Calculated properties

r²SCAN run on PbCdSeTe (R3m, #160), ε = +1.6% along [0001], all other strain components zero (remark: without LO-TO splitting) finished: maximum zone-center phonon frequency (no LO-TO splitting) = 131 cm⁻¹
PBE+D3(BJ) run on Ag2Ga2SSe3 (P3m1), on the lattice of In2Ga2SSe3 (remark: without LO-TO splitting) finished: maximum zone-center phonon frequency (no LO-TO splitting) = 276 cm⁻¹
GGA-PBE run on BC2N (Pmm2, #25), uniaxial [010] strain of +1.5% (remark: without LO-TO splitting) finished: maximum zone-center phonon frequency (no LO-TO splitting) = 1216 cm⁻¹
SevenNet-0 (machine-learned potential) run on Sr2HfSnO6 (I4/m, #87) (remark: without LO-TO splitting) finished: maximum zone-center phonon frequency (no LO-TO splitting) = 751 cm⁻¹
Tersoff (force field) run on wurtzite SiGe, uniaxial [0001] strain of -3.6% (remark: without LO-TO splitting) finished: maximum zone-center phonon frequency (no LO-TO splitting) = 470 cm⁻¹ [experiment: Si0.5Ge0.5 (diamond-type random alloy, Fd-3m): highest zone-centre phonon 490 cm⁻¹ (film, 300 K, Raman scattering)]
GGA-PBEsol run on Ge3Si (P-4m2) (remark: without LO-TO splitting) finished: maximum zone-center phonon frequency (no LO-TO splitting) = 395 cm⁻¹
GGA-PBEsol run on cubic LaAlO3, ε_biax = +1.5% in the (111) plane (remark: without LO-TO splitting) finished: maximum zone-center phonon frequency (no LO-TO splitting) = 666 cm⁻¹
GGA-PBEsol run on zinc-blende BeSe (F-43m, #216) (remark: without LO-TO splitting) finished: maximum zone-center phonon frequency (no LO-TO splitting) = 511 cm⁻¹ [experiment: BeSe (F-43m): highest zone-centre phonon 501 cm⁻¹ (film, Raman scattering)]
GGA-PBE run on Ca2AuAs (Fm-3m, #225), (110) in-plane biaxial strain of +3%, no out-of-plane cell relaxation (remark: without LO-TO splitting) finished: maximum zone-center phonon frequency (no LO-TO splitting) = 180 cm⁻¹
GGA-PBEsol run on BaTiO3 (Amm2, #38), ε_biax = +1% in the (100) plane (remark: without LO-TO splitting) finished: maximum zone-center phonon frequency (no LO-TO splitting) = 534 cm⁻¹ [experiment: unstrained BaTiO3 (Amm2): highest zone-centre phonon 532 cm⁻¹ (Raman scattering)]
r²SCAN run on CdPSe3, 2D sheet, +2% in-plane biaxial strain (remark: doubtful; without LO-TO splitting) finished: maximum zone-center phonon frequency (no LO-TO splitting) = 469 cm⁻¹
PET-OMAD-S+D3(BJ) (machine-learned potential) run on Ga4TeSeS2 (P3m1, #156), uniaxial [1-100] strain of -2% (remark: without LO-TO splitting) finished: maximum zone-center phonon frequency (no LO-TO splitting) = 339 cm⁻¹